CrN (I4/mmm, no. 139) was studied in DFT (PBE), where its largest on-site spin moment equals 2.339 Bohr magnetons. Experimentally, CrN (orthorhombic antiferromagnetic, Pnma) has an ordered moment of 2.36 μB (for Cr, neutron diffraction).